Formula; Symmetry; System; Functional; Remark; Result; measured
BaYb₂NiO₅; Immm; under uniaxial strain of +0.75% in the [001] direction; HSE; -; "lattice parameter a 3.719 Å; cell length b 5.651 Å; lattice constant c 11.21 Å; density 8.769 g/cm3; mean nearest-neighbour (NN) spacing 2.182 Å; minimum first-shell coordination distance d_min of Ni 1.859 Å"; BaYb2NiO5 (Immm): a = 3.745, b = 5.707, c = 11.04 Å (diffraction, on the paper's own axes)
La₄CoBiSb; Amm2; -; GGA-PBEsol; -; D(E) averaged from about 0.2 eV below to about 0.2 eV above EF 0.748 states/eV per atom; -
Co2Ga2Se5; P-3m1; -; rVV10; -; formation energy from the elements -0.30 eV per atom; -
LaLiCu₂Ni₂; P-3m1; ε_biax = -1% in the (10-10) plane; N12; -; theoretical VBM–CBM gap 0.00 eV; -
Pb; I4/mmm; -; HSE; -; D(E) averaged from about 0.4 eV below to about 0.4 eV above EF 0.461 states/eV per atom; -
Ti2TaSi3; Cmmm; -; GGA-PBEsol; -; volume 14.6 Å3/atom; -
W3Au; Pm-3n; -0.8% uniaxial strain along [111]; HSE; doubtful; D(E) averaged from about 0.2 eV below to about 0.2 eV above EF 0.622 states/eV per atom; -
CH₂As₄; P1; -; rev-vdW-DF2; -; lowest optical-branch frequency at the BZ center (negative for an imaginary mode) 39.65 cm-1; -
Ni₂In₃; P-3m1; under uniaxial strain of +0.75% in the [11-20] direction; WC; -; theoretical VBM–CBM gap 0.00 eV; -
ordered Hf₀.₇₅Ti₀.₂₅Se₂; R-3m; keeping the Hf₃ZrSe₈ lattice; HSE06+D3(BJ); -; "theoretical smallest valence-to-conduction band gap at the same k-point 0.937 eV; median energy of optical transitions 3.720 eV"; -
ordered AlP₀.₅As₀.₅; R3m; -; GGA-PBEsol; doubtful: it relaxed to a cell whose proportions differ from the given one's by over 8%; bulk modulus K 79 GPa; -
In₂B₂N₃Sb; Imm2; -; r²SCAN; -; formation energy from the elements 0.03 eV per atom; -
Sr₂LaTaO₆; C2/m; -; HSE06+BSE; doubtful; "EB of the lowest-lying direct exciton 0.943 eV; lowest dipole-allowed exciton energy 4.784 eV; n_BSE(589 nm) 2.076"; -
HoSb₂O₄I; P4/mmm; -; MACE-MPA-0 (machine-learned potential); -; volume 17.4 Å3/atom; -
Ta₂Cu; Fmmm; keeping the Ta₂Au lattice; GGA-PBEsol; -; "D(E) averaged from about 0.2 eV below to about 0.2 eV above EF 0.733 states/eV per atom; average Fermi velocity 4.752 10⁵ m/s"; -
chalcopyrite-type ZnSiP₂; -; ε_biax = -1.6% in the (110) plane; GLLB-SC; -; electron effective mass 0.36 m₀; unstrained ZnSiP2 (I-42d): electron mass = 0.11 m_e (300 K, Hall effect)
ordered Mg₀.₂₅Zn₀.₇₅CN₂; R-3m; -; r²SCAN; -; volume 10.7 Å3/atom; -
KNiO6I; P312; -; LDA+U; -; "elastic tensor component C33 65.64 GPa; elastic tensor component C44 22.36 GPa; Voigt-Reuss-Hill Poisson ratio ν_VRH 0.299; polycrystalline longitudinal sound velocity 5.124 km s⁻¹; isotropic aggregate VS 2.743 km s⁻¹; Debye temperature from elastic wave velocities 379.8 K"; -
Ni₈In; I4/mmm; ferromagnetic (001) planes stacked antiferromagnetically; GGA-PBEsol; -; volume 11.3 Å3/atom; -
Hf₂TiRu; P4/mmm; -; MACE-MPA-0 (machine-learned potential); -; "elastic tensor component C44 44.98 GPa; Voigt-Reuss-Hill Poisson ratio ν_VRH 0.334; polycrystalline longitudinal sound velocity 4.330 km s⁻¹; isotropic aggregate VS 2.162 km s⁻¹; Debye temperature from elastic wave velocities 273.7 K"; -
RuNi3Pt2; P3m1; -; r²SCAN; -; theoretical VBM–CBM gap 0.00 eV; -
Ti₃Ru₃C₄; P3m1; -; MACE-MPA-0 (machine-learned potential); doubtful: it relaxed to a cell whose proportions differ from the given one's by over 8%; volume 12.3 Å3/atom; -
ordered Sn₀.₅Ge₀.₅Sc₂S₄; R3m; keeping the SnGeSc₄Se₈ lattice; GGA-PBEsol; -; electron effective mass 1.05 m₀; -
ordered La₂GeS₀.₅Se₀.₅; Cmmm; -; r²SCAN; -; volume 29.0 Å3/atom; -
ordered GeS₀.₂₅Se₀.₂₅Te₀.₅; Cmmm; -; r²SCAN; -; volume 23.9 Å3/atom; -
IrCo5; P-62m; +3.6% shear strain between [1-100] and [0001]; LDA (VWN); -; "D(E) averaged from about 0.2 eV below to about 0.2 eV above EF 1.391 states/eV per atom; spin polarization near EF 4.51 %; maximum local spin moment 1.610 Bohr magnetons"; -
ordered Mg₀.₂₅Cd₀.₂₅Hg₀.₅S; P3m1; keeping the MgCdHg₂Se₄ lattice; HSE; -; "mean nearest-neighbour (NN) spacing 2.631 Å; average nearest-neighbor distance at the 4-coordinate S site 2.650 Å"; -
W₂Co₃Ni₃; R32; -; MACE-MPA-0 (machine-learned potential); -; "Voigt–Reuss–Hill shear modulus 78.29 GPa; E_VRH 214.4 GPa; elastic tensor component C11 381.6 GPa; elastic tensor component C12 243.6 GPa; elastic tensor component C13 214.5 GPa; elastic tensor component C33 353.0 GPa"; -
ZrTe₃; P2₁/m; -; r2SCAN+rVV10; -; theoretical VBM–CBM gap 0.00 eV; band gap = 0 eV (monoclinic, a metal, no gap)
Ge7SiC8; R3m; -; LDA; -; D(E) averaged from about 0.4 eV below to about 0.4 eV above EF 0.155 states/eV per atom; -
ZrS₂; -; nanosheet; GGA-PBEsol; -; electron effective mass 0.46 m₀; -
Tl₂MnSnTe₄; I-42m; ε_biax = -2% in the (001) plane; evGW0@r2SCAN; -; theoretical VBM–CBM gap 0.95 eV; -